First-principles data

r2SCAN+rVV10 run on La2AlTe (space group Cmcm) finished: rigidity modulus = 30 GPa, Young modulus = 76 GPa
the relaxation of a second structure type (r2SCAN+rVV10) run on rock-salt calcium polonide finished: DFT energy gap shift ΔE_g on adopting the sphalerite (B3) structure = 0.98 eV, ΔV/V_initial (initial phase → zinc blende) = 36.3 %
AMSET (on r2SCAN's bands) run on As4Be2GeSn (space group I-4, No. 82) finished: electron mobility μ_n in the solar cell = 419.8 cm² V⁻¹ s⁻¹, hole mobility in the cell = 485.5 cm² V⁻¹ s⁻¹
derived from diffusion Monte Carlo on cohesion (with LDA's fixed nodes) and from the RPA on formation and cohesion (on r2SCAN's orbitals) run on LiMgO4Sb (space group Imma, No. 74) finished: cohesive-energy deficit in the random-phase approximation (RPA) = 0.23 eV atom⁻¹
HSE run on Al2InSb3 (space group Cc, No. 9) finished: calculated smallest direct gap = 1.62 eV
PBEsol+DMFT at 600 K with a fixed double counting, paramagnetic run on Mn6Co5Ga (space group Cmmm) finished: paramagnetic DMFT band gap = 0.0 eV, largest instantaneous local magnetic moment along one axis from DMFT = 3.55 μ_B, largest screened local moment along one axis from paramagnetic DMFT = 3.35 μ_B
r²SCAN run on S2Zr5 (space group C2/c, No. 15), (110) surface plane finished: surface formation energy = 1.5 J m⁻²
r²SCAN run on orthoferrite SmFeO3 (space group Pnma, No. 62) finished: energy gain of the lowest magnetic state found (collinear or noncollinear) over the trial's own order = 0.0 meV per magnetic atom, frozen-geometry noncollinear (NCL) energy gain = 0.0 meV per magnetic atom, E(lowest collinear) − E(noncollinear) = 0.0 meV per magnetic atom, stabilisation energy of non-coplanar magnetic order with respect to the lowest-energy planar or collinear order = 0.0 meV per magnetic atom, E_FM − E_min (minimum over collinear and non-collinear orders) = 290 meV per magnetic atom
r2SCAN+rVV10 run on RhSbAs (space group P21/c) finished: rigidity modulus = 83 GPa, Young modulus = 206 GPa
r²SCAN run on B4CrTb (space group Pbam, No. 55) finished: rigidity modulus = 211 GPa, Young modulus = 472 GPa
HSE run on Li6Nb2O7 (space group P-1) finished: calculated smallest direct gap = 1.45 eV
HSE run on O5SrV2 (space group Pmmn, No. 59) finished: heat of formation = -2.9 eV atom⁻¹
AMSET (on r2SCAN's bands) run on CaPbTe2 (space group R-3m, No. 166), light: 638, lifetime: 1, gap: HSE06, bands: semilocal finished: electron mobility μ_n in the solar cell = 100.8 cm² V⁻¹ s⁻¹, hole mobility in the cell = 74.6 cm² V⁻¹ s⁻¹
r²SCAN run on EuO6SbSr2 (space group P21/c, No. 14) finished: maximum local magnetic moment = 5.91 μ_B, magnetic polarization J = 0.48 T, energy of the lowest non-ferromagnetic order relative to the ferromagnetic state = 2 meV per magnetic atom
r2SCAN+rVV10 run on behoite (beryllium hydroxide), (012) surface plane finished: surface formation energy = 0.9 J m⁻²
G₀W₀@r2SCAN, before the exciton run on Hf3SnO8 (space group P2) finished: one-shot GW bandgap before subtracting the exciton binding energy = 6.05 eV
r²SCAN run on wurtz-stannite Cu2MgS4Si finished: calculated band gap E_g = 2.2 eV [observed: optical gap 3.2 eV (at an unstated temperature, by diffuse reflectance)]
r2SCAN+U run on AlFe3Li4O8 (space group R-3m, No. 166) finished: maximum local magnetic moment = 3.99 μ_B, magnetic polarization J = 0.00 T, energy of the lowest non-ferromagnetic order relative to the ferromagnetic state = -3 meV per magnetic atom
HSE run on S5Sn4 (space group C2/m, No. 12) finished: calculated smallest direct gap = 1.10 eV, bandgap calculated with spin–orbit coupling (SOC) = 1.09 eV
the RPA on formation and cohesion (on r2SCAN's orbitals) run on TaVC (space group P3m1) finished: formation energy in the random phase approximation = -0.56 eV atom⁻¹
r²SCAN run on Ba3P6O6N8 (space group P-3), (10-10) surface finished: E_vac − E_VBM = 5.2 eV
r²SCAN run on potassium fluoride (KF) (space group Fm-3m, No. 225) finished: volume = 19 A^3/atom [observed: volume 19.11 Å³/atom (diffraction)]
optB86b-vdW run on CuSbSe (space group Pmn21, No. 31) finished: volume = 21 A^3/atom
r2SCAN+U run on CrNdO6Te (space group P-31c, No. 163) finished: theoretical density = 5.94 g/cm³, energy above the lowest-energy combination of other phases = -20 meV per atom
G0W0 with the Wannier-Mott model (from r2SCAN) run on Ba2CdTe3 (space group Pnma, No. 62) (remark: with the binding by the Wannier-Mott model) finished: calculated G0W0+BSE optical gap = 2.61 eV, lowest direct exciton energy (G0W0+BSE) = 2.61 eV
the RPA on a reaction (on r2SCAN's orbitals) run on H3LiMg (space group R3c, No. 161) finished: energy required to liberate one H2 molecule at the RPA level = 0.81 eV per molecule
r²SCAN run on half-Heusler ScPtSb (space group F-43m) finished: calculated band gap E_g = 0.8 eV
r²SCAN run on Co2Ge4Sm3 (space group C2/m, No. 12) finished: heat of formation = -0.7 eV atom⁻¹
r²SCAN run on Al2Co3Fe (space group P-3m1, No. 164) finished: theoretical density = 7.01 g/cm³, energy above the lowest-energy combination of other phases = 26 meV per atom, atomisation energy per atom = 4.75 eV atom⁻¹, total DOS at the Fermi energy = 0.34 per eV per atom
r²SCAN run on ZnInAlO4 (space group Cmcm), (130) surface finished: surface formation energy = 1.4 J m⁻²
GGA-PBEsol run on CoNb4Si (space group P4/mcc, No. 124), (221) surface plane, spin polarization neglected finished: electron work function = 4.2 eV
r²SCAN run on GeRh3 (space group I4/mcm, No. 140) finished: calculated band gap E_g = 0.0 eV